Computed values

Sr2Pt4SnGeSi2 (P-4m2, tetragonal) (1 + 1 superlattice) was studied in r2SCAN, where its density equals 10.11 g/cm³, its mean distance to the nearest neighbour equals 2.652 Å, its lattice constant a equals 4.387 Å, its lattice constant c equals 10.27 Å, its mean distance from Ge to its 4 nearest neighbours equals 2.687 Å and its mean distance from Sn to its 4 nearest neighbours equals 2.687 Å.
wurtzite gallium arsenide was studied in HSE06, where its density equals 5.236 g/cm³, its mean distance to the nearest neighbour equals 2.458 Å, its lattice constant a equals 4.007 Å, its lattice constant c equals 6.600 Å and its mean distance from As to its 4 nearest neighbours equals 2.461 Å. In the lab, it shows a = 3.989, c = 6.564 Å (powder). In the lab, GaAs (zincblende, F-43m) shows a density of 5.35 g/cm³ (300 K).
Within PBEsol, IrIn2Sn2 (Aea2) (1 + 1 superlattice) is found to have a density of 9.497 g/cm³, a mean distance to the nearest neighbour of 2.716 Å, a lattice constant a of 6.209 Å, a lattice constant b of 6.182 Å, a lattice constant c of 12.01 Å and a mean distance from Sn to its 9 nearest neighbours of 3.072 Å.
ordered Hf0.5Ti0.5Te2 (P2/m, monoclinic) was studied in r2SCAN+D3(BJ), where its density equals 7.084 g/cm³, its mean distance to the nearest neighbour equals 2.801 Å, its lattice constant a equals 6.626 Å, its lattice constant b equals 3.876 Å, its lattice constant c equals 6.725 Å and its β of the conventional cell equals 90.06 °. In experiments on it, c = 6.578 Å (X-ray diffraction, on the paper's own axes).
VZnAlGa (I-4m2, tetragonal) (1 + 1 superlattice) was studied in r2SCAN, where its density equals 6.270 g/cm³, its mean distance to the nearest neighbour equals 2.593 Å, its lattice constant a equals 3.667 Å, its lattice constant c equals 8.389 Å, its mean distance from Ga to its 12 nearest neighbours equals 2.722 Å and its mean distance from Al to its 12 nearest neighbours equals 2.722 Å.
Ge2AsP (Amm2) (3 + 3 superlattice) was studied in r2SCAN, where its density equals 5.447 g/cm³, its mean distance to the nearest neighbour equals 2.440 Å, its lattice constant a equals 15.28 Å, its lattice constant b equals 5.126 Å, its lattice constant c equals 5.868 Å and its mean distance from P to its 5 nearest neighbours equals 2.539 Å.
Ca4Pt4ZnCd (Pmmn) (2 + 2 superlattice) was studied in r2SCAN, where its density equals 8.611 g/cm³, its mean distance to the nearest neighbour equals 2.766 Å, its lattice constant a equals 5.762 Å, its lattice constant b equals 8.630 Å, its lattice constant c equals 8.676 Å and its mean distance from Zn to its 4 nearest neighbours equals 2.579 Å.
Within PBEsol, CoNiPt2 (Pmmm, orthorhombic) (1 + 1 superlattice) is found to have a density of 16.37 g/cm³, a mean distance to the nearest neighbour of 2.613 Å, a lattice constant a of 2.667 Å, a lattice constant b of 3.616 Å, a lattice constant c of 5.339 Å and a mean distance from Ni to its 12 nearest neighbours of 2.633 Å.
W4RuRhAg2 (Pmma, orthorhombic) (2 + 2 superlattice) was studied in r2SCAN, where its density equals 15.61 g/cm³, its mean distance to the nearest neighbour equals 2.714 Å, its lattice constant a equals 5.477 Å, its lattice constant b equals 4.094 Å, its lattice constant c equals 10.96 Å and its mean distance from Ru to its 12 nearest neighbours equals 2.786 Å.
BaSrCoGe (Pm, monoclinic) (2 + 2 superlattice) was studied in r2SCAN, where its density equals 4.491 g/cm³, its mean distance to the nearest neighbour equals 2.814 Å, its lattice constant a equals 9.890 Å, its lattice constant b equals 4.194 Å, its lattice constant c equals 13.00 Å and its β of the conventional cell equals 102.2 °.
Within r2SCAN, Y3CdN (P4/mmm) is found to have a density of 5.833 g/cm³, a mean distance to the nearest neighbour of 2.570 Å, a lattice constant a of 3.590 Å, a lattice constant c of 8.684 Å and a mean distance from Cd to its 8 nearest neighbours of 3.218 Å.
VFe (Pm-3m) was studied in PBEsol, where its density equals 7.756 g/cm³, its mean distance to the nearest neighbour equals 2.458 Å, its lattice constant a equals 2.838 Å and its mean distance from Fe to its 8 nearest neighbours equals 2.458 Å. Experiment gives VFe (Pm-3m) a = 2.91 Å (295 K, experimental value quoted from the Pearson database).
TiIrRhZn (F-43m, cubic) was studied in r2SCAN, where its density equals 12.11 g/cm³, its mean distance to the nearest neighbour equals 2.629 Å, its lattice constant a equals 6.072 Å and its mean distance from Ti to its 12 nearest neighbours equals 2.765 Å.
BaLi2O2 (I41/amd) was studied in HSE06, where its density equals 3.868 g/cm³, its mean distance to the nearest neighbour equals 1.971 Å, its lattice constant a equals 5.575 Å, its lattice constant c equals 10.12 Å and its mean distance from Li to its 2 nearest neighbours equals 1.799 Å.
TiNbCo4 (Pmma) (2 + 2 superlattice) was studied in r2SCAN (remark: doubtful), where its density equals 8.210 g/cm³, its mean distance to the nearest neighbour equals 2.501 Å, its lattice constant a equals 4.746 Å, its lattice constant b equals 4.773 Å, its lattice constant c equals 6.722 Å and its mean distance from Ti to its 16 nearest neighbours equals 2.815 Å.
Within HSE06, K2AlInSb2 (P2/m, monoclinic) (2 + 2 superlattice) is found to have a density of 3.675 g/cm³, a mean distance to the nearest neighbour of 3.010 Å, a lattice constant a of 8.174 Å, a lattice constant b of 4.564 Å, a lattice constant c of 11.39 Å and a β of the conventional cell of 99.71 °.
Within HSE06, MgAlGaSe4 (P222, orthorhombic) (3 + 3 superlattice) is found to have a density of 4.087 g/cm³, a mean distance to the nearest neighbour of 2.438 Å, a lattice constant a of 5.474 Å, a lattice constant b of 5.934 Å, a lattice constant c of 16.39 Å and a mean distance from Al to its 4 nearest neighbours of 2.408 Å.
CaCoAuSiGe (P-4m2, tetragonal) (4 + 4 superlattice) was studied in PBEsol, where its density equals 7.689 g/cm³, its mean distance to the nearest neighbour equals 2.570 Å, its lattice constant a equals 4.086 Å, its lattice constant c equals 20.53 Å, its mean distance from Si to its 5 nearest neighbours equals 2.410 Å and its mean distance from Ge to its 5 nearest neighbours equals 2.481 Å.
Within PBEsol, Hf4MnFeIr2 (P4/mmm, tetragonal) (1 + 1 superlattice) is found to have a density of 15.62 g/cm³, a mean distance to the nearest neighbour of 2.753 Å, a lattice constant a of 4.497 Å, a lattice constant c of 6.357 Å, a mean distance from Fe to its 8 nearest neighbours of 2.752 Å and a mean distance from Mn to its 8 nearest neighbours of 2.755 Å.
Within PBEsol, NpAlGa (P6/mmm, hexagonal) (1 + 1 superlattice) is found to have a density of 10.27 g/cm³, a mean distance to the nearest neighbour of 2.736 Å, a lattice constant a of 4.749 Å, a lattice constant c of 5.526 Å, a mean distance from Ga to its 11 nearest neighbours of 2.920 Å and a mean distance from Al to its 11 nearest neighbours of 2.930 Å.
Within r2SCAN, Sr2Ni4GaGe (P21/m, monoclinic) (2 + 2 superlattice) is found to have a density of 5.986 g/cm³, a mean distance to the nearest neighbour of 2.529 Å, a lattice constant a of 5.684 Å, a lattice constant b of 6.596 Å, a lattice constant c of 8.174 Å and a β of the conventional cell of 90.03 °.
Within r2SCAN, ordered InSb0.5As0.5 (P4/mmm, tetragonal) (3 + 3 superlattice) is found to have a density of 6.884 g/cm³, a mean distance to the nearest neighbour of 2.855 Å, a lattice constant a of 4.182 Å, a lattice constant c of 17.64 Å, a mean distance from As to its 6 nearest neighbours of 2.907 Å and a mean distance from Sb to its 6 nearest neighbours of 2.998 Å.
Ba4ZnCd (P4/nmm) (2 + 2 superlattice) was studied in r2SCAN, where its density equals 4.452 g/cm³, its mean distance to the nearest neighbour equals 3.561 Å, its lattice constant a equals 4.214 Å, its lattice constant c equals 30.54 Å, its mean distance from Zn to its 8 nearest neighbours equals 3.523 Å and its mean distance from Cd to its 8 nearest neighbours equals 3.600 Å.
Within HSE06, Cs2PdBiSb (C2/m, monoclinic) (2 + 2 superlattice) is found to have a density of 5.638 g/cm³, a mean distance to the nearest neighbour of 3.105 Å, a lattice constant a of 15.26 Å, a lattice constant b of 7.812 Å, a lattice constant c of 13.89 Å and a β of the conventional cell of 89.97 °.
TaAs (Pnma) was studied in r2SCAN, where its density equals 11.95 g/cm³, its mean distance to the nearest neighbour equals 2.568 Å, its lattice constant a equals 6.254 Å, its lattice constant b equals 3.511 Å, its lattice constant c equals 6.478 Å and its mean distance from Ta to its 8 nearest neighbours equals 2.739 Å.
V2RuPt (Pmmm, orthorhombic) (4 + 4 superlattice) was studied in r2SCAN, where its density equals 11.98 g/cm³, its mean distance to the nearest neighbour equals 2.653 Å, its lattice constant a equals 2.721 Å, its lattice constant b equals 3.724 Å, its lattice constant c equals 21.78 Å and its mean distance from Pt to its 12 nearest neighbours equals 2.706 Å.
1T-manganese diselenide was studied in r2SCAN+rVV10, where its density equals 5.640 g/cm³, its mean distance to the nearest neighbour equals 2.489 Å, its lattice constant a equals 3.577 Å, its lattice constant c equals 5.655 Å and its mean distance from Se to its 3 nearest neighbours equals 2.489 Å.
MnWP2 (P63/mmc, hexagonal) was studied in PBEsol, where its density equals 9.473 g/cm³, its mean distance to the nearest neighbour equals 2.334 Å, its lattice constant a equals 3.209 Å, its lattice constant c equals 11.82 Å and its mean distance from Mn to its 6 nearest neighbours equals 2.296 Å.
Au2In2Bi (P3m1, trigonal) was studied in r2SCAN, where its density equals 10.88 g/cm³, its mean distance to the nearest neighbour equals 2.843 Å, its lattice constant a equals 4.496 Å, its lattice constant c equals 7.260 Å and its mean distance from Bi to its 11 nearest neighbours equals 3.344 Å.
Within r2SCAN, rock-salt InSb (Fm-3m) is found to have a density of 6.955 g/cm³, a mean distance to the nearest neighbour of 3.045 Å, a lattice constant a of 6.091 Å and a mean distance from Sb to its 6 nearest neighbours of 3.045 Å. When InSb (F-43m) is measured, the density is 5.77 g/cm³ (300 K).
Cs2LaScCd2S6 (C2/m, monoclinic) (1 + 1 superlattice) was studied in r2SCAN, where its density equals 4.115 g/cm³, its mean distance to the nearest neighbour equals 2.722 Å, its lattice constant a equals 15.56 Å, its lattice constant b equals 4.156 Å, its lattice constant c equals 10.82 Å and its β of the conventional cell equals 90.90 °.
GdLuO3 (P3m1, trigonal) (1 + 1 superlattice) was studied in PBEsol, where its density equals 9.546 g/cm³, its mean distance to the nearest neighbour equals 2.252 Å, its lattice constant a equals 3.637 Å, its lattice constant c equals 5.774 Å, its mean distance from Gd to its 7 nearest neighbours equals 2.372 Å and its mean distance from Lu to its 7 nearest neighbours equals 2.340 Å.